Calculated properties

| Formula | Symmetry | experiment | Functional | Calculated band gap Eg [eV] |
|---|---|---|---|---|
| Y2ZnS4 | Pnma | - | DD-RSH-CAM with spin-orbit coupling | 3.95 |
| tetragonal Ba2Ca2As2O | I4/mmm, no. 139 | - | r²SCAN+rVV10 | 0.76 |
| NaInW2O8 | P2/c | - | r²SCAN+rVV10 | 3.73 |
| orthorhombic CuMg2GaSe4 | Pmn2_1, no. 31 | - | DD-RSH-CAM with spin-orbit coupling | 3.06 |
| trigonal Cd5Te4Se | P3m1, no. 156 | Cd5Te4Se (alloy, F-43m): band gap 1.43 eV (photoluminescence) | DD-RSH-CAM with spin-orbit coupling | 1.27 |
| tetragonal Ag2MgSiTe4 | I-42m, no. 121 | - | DFT-HSE06 | 1.42 |
| orthorhombic Y3Sb2Te | Immm, no. 71 | - | r²SCAN+rVV10 | 0.00 |
| triclinic Cs8CuAu8I16Br7 | P1, no. 1 | - | r²SCAN+rVV10 | 0.21 |
| LaRh4Bi12 | Im-3 | - | r²SCAN+rVV10 | 0.00 |
| In2TeSe2 | I41md | - | DD-r²SCANH with spin-orbit coupling | 2.49 |
| orthorhombic In2SnO5 | Cmcm, no. 63 | - | DFT-HSE06 | 2.92 |
| AgIn3As2Se2 | P-4m2 | - | r²SCAN+rVV10 | 0.00 |